First-principles data

hybrid DFT (HSE06) run on Ca2LaO3 (P-3m1, no. 164) finished: computed bandgap energy = 0.00 eV
hybrid DFT (HSE06) run on H4PF (P-43m, no. 215) finished: computed bandgap energy = 6.80 eV
hybrid DFT (HSE06) run on Ga2AlN3 (Cmc21, no. 36) finished: computed bandgap energy = 4.02 eV; vs experiment: Ga2AlN3 (alloy, P63mc): band gap 4.09 eV (film, photoluminescence peak)
DFT (PBEsol) run on CsLuSe2 (P63/mmc, no. 194) finished: computed bandgap energy = 1.66 eV
r²SCANh run on Li3GaP2O8 (C2/m, no. 12) finished: computed bandgap energy = 6.08 eV
HISS run on Cd2InPN4 (Pmn21) finished: computed bandgap energy = 2.17 eV
AM05 run on TiAl5 (P6322, no. 182) finished: computed bandgap energy = 0.00 eV
r²SCAN+rVV10 run on SeO2 (P212121, no. 19) finished: computed bandgap energy = 3.81 eV
hybrid DFT (HSE06) run on Al3GaSe6 (Cm) finished: computed bandgap energy = 2.97 eV
hybrid DFT (HSE06) run on SiO2 (Cc, no. 9) finished: computed bandgap energy = 7.53 eV; vs experiment: SiO2 (amorphous): band gap 8.8 eV (photoconductivity threshold taken as the gap)
r²SCAN0 run on InGa3P3As (R3m, no. 160), (0001) in-plane biaxial strain of -1% finished: computed bandgap energy = 2.12 eV
r²SCAN+rVV10 run on LaNiSn2Ge (I4mm, no. 107) finished: computed bandgap energy = 0.00 eV